Computed values

* La3InC (Pm-3m): PET-OMat-S (machine-learned potential) aggregate compressional wave velocity VP 3.994 km s⁻¹, polycrystalline shear wave velocity 2.368 km s⁻¹, elastic-constant Debye temperature TD 254.8 K
* MoCo₂ (Fd3̄m): PET-OMat-S (machine-learned potential) aggregate compressional wave velocity VP 6.086 km s⁻¹, polycrystalline shear wave velocity 3.557 km s⁻¹, elastic-constant Debye temperature TD 513.3 K
* rock-salt LaN (Fm-3m): PBE aggregate compressional wave velocity VP 5.597 km s⁻¹, polycrystalline shear wave velocity 3.152 km s⁻¹, elastic-constant Debye temperature TD 393.5 K [lab value: Debye temperature 300 K (B1, calorimetric, computed per mole of metal atoms only, low-temperature specific heat)]
* SnNF (F4̄3m): vdW-DF-C09 (remark: doubtful) aggregate compressional wave velocity VP 5.822 km s⁻¹, polycrystalline shear wave velocity 3.160 km s⁻¹, elastic-constant Debye temperature TD 453.9 K
* ordered Si₀.₅Ge₀.₅ (P6₃/mmc): PBEsol aggregate compressional wave velocity VP 5.036 km s⁻¹, polycrystalline shear wave velocity 2.475 km s⁻¹, elastic-constant Debye temperature TD 318.0 K
* Au₃Al (Pm3̄m): PET-OMAD-S (machine-learned potential) aggregate compressional wave velocity VP 3.176 km s⁻¹, polycrystalline shear wave velocity 0.792 km s⁻¹, elastic-constant Debye temperature TD 105.8 K
* NbN (Fm-3m): PET-OMat-S (machine-learned potential) aggregate compressional wave velocity VP 6.705 km s⁻¹, polycrystalline shear wave velocity 2.931 km s⁻¹, elastic-constant Debye temperature TD 442.3 K [lab value: Debye temperature 363 K (calorimetric, heat capacity); NbN (hexagonal epsilon-NbN, P63/mmc): longitudinal speed of sound 8.77 km/s (ceramic, 300 K, ultrasonic interferometry), transverse speed of sound 4.91 km/s (ceramic, 300 K, ultrasonic interferometry)]
* tiemannite (mercury(II) selenide): LDA aggregate compressional wave velocity VP 3.055 km s⁻¹, polycrystalline shear wave velocity 1.345 km s⁻¹, elastic-constant Debye temperature TD 148.6 K [lab value: Debye temperature 151 K]